Calculations on CrPtGa [P3m1] with DFT (PBEsol) (remark: doubtful: the cell is unstable against strain in DFT) yield an elastic constant C11 of 235.2 GPa, an elastic constant C12 of 163.7 GPa, an elastic constant C13 of 102.4 GPa, an elastic constant C33 of 265.2 GPa and an elastic constant C44 of 0.16 GPa.
Calculations on ordered Ta₀.₁₂₅Nb₀.₈₇₅ [I4/mmm, #139] with HISS+SOC yield a density of states within about 0.2 eV of the Fermi level of 1.152 states/eV per atom.
Calculations on Sr₃SnGe₅P₆ [Cm, #8] with PET-OMat-S (machine-learned potential) yield a bulk modulus of 44 GPa.
With r2SCAN meta-GGA, we obtain for Sr₂Pd₃Sb₄ [P-4m2, #115] a density of states within about 0.2 eV of the Fermi level of 0.390 states/eV per atom.
Calculations on MgGeF₆ [P-31c, #163] with DFT-LDA (remark: doubtful: it includes the strain energy of another functional's geometry) yield an energy of formation of -3.13 eV per atom.
Calculations on Zr₄O₄TeS₃ [I4mm, #107] with r2SCAN meta-GGA yield a hole mass (harmonic mean over directions) of 0.552 m_e and a median energy of the optical transitions of 5.151 eV.
With Stillinger-Weber (force field), we obtain for Hg₆S₂SeTe₃ [P3m1, #156] (remark: without LO-TO splitting) a top optical phonon of 325 cm⁻¹.
Calculations on MnFeZn₄ [Immm, #71] (+3.38% shear, axes [100] and [001]) with r2SCAN meta-GGA yield a net moment of 1.03 μB per atom.
With r2SCAN meta-GGA, we obtain for B20 CoSi (-3% (110) biaxial strain) a volume of 10.1 Å³ per atom.
With r2SCAN meta-GGA, we obtain for MgCu₂GeSe₄ [I-4, #82] a median energy of the optical transitions of 3.564 eV.
With PET-OMat-S (machine-learned potential), we obtain for NiCu₄ [I4/mmm, #139] a volume of 11.5 Å³ per atom.
Calculations on NbW₂MoS₈ [P3m1, #156] with HSE06 hybrid DFT yield a density of states within about 0.4 eV of the Fermi level of 0.169 states/eV per atom.
Calculations on cubic Pb₂ScNbO₆ [Fm-3m, #225] with DFT-LDA yield a mean electron mass of 0.26 electron masses.
With MACE-MPA-0 (machine-learned potential), we obtain for Cd6Se5S [P-62m] a volume of 23.4 Å³ per atom.
Calculations on BaGd₂Te₃ [C2/m, #12] with HSE06 hybrid DFT yield an energy of formation of -1.68 eV per atom.
Calculations on RuAsP [P2/m] with RPA@r2SCAN yield an energy of formation of -0.50 eV per atom.
Calculations on MnCu₄S₅ [I-4, #82] (+1% (001) biaxial strain) with DFT (PBEsol) yield a strain normal to the (001) plane of -1.414 %.
Calculations on PbCdS₂ [P3m1, #156] (at 1 GPa) with HSE06@PBE yield a calculated band gap of 1.75 eV.
Calculations on Mn4Co8Ge3Si [R-3m] with PET-OMat-S (machine-learned potential) (remark: without LO-TO splitting) yield a top optical phonon of 315 cm⁻¹.
Calculations on YCuSe₂ [C2/m, #12] with PET-OMAD-S (machine-learned potential) yield a lowest optical phonon at the zone centre (negative if imaginary) of 67.69 cm⁻¹.
Calculations on WSnS₂Se₂ [R3m, #160] (at 3 GPa) with r2SCAN+D3(BJ) yield a density of states within about 0.2 eV of the Fermi level of 0.129 states/eV per atom.
Calculations on V₇Rh [I4/mmm, #139] (-3% equibiaxial strain in (001), other strain components zero) with DFT-LDA (remark: doubtful: the average over energy may be far from the value at the Fermi level itself, and can even change the other way) yield a density of states within about 0.2 eV of the Fermi level of 0.800 states/eV per atom.
Calculations on C8H6S2 [P21/c] with PBEsol+D3(BJ) yield a calculated smallest direct gap of 2.793 eV.
With r2SCAN+D3(BJ), we obtain for SiSe₂ [P-3m1, #164] (-3% [11-20] uniaxial strain) a volume of 21.1 Å³ per atom. Measurements on unstrained SiSe2 (Ibam) find a volume of 28.28 Å³/atom (diffraction).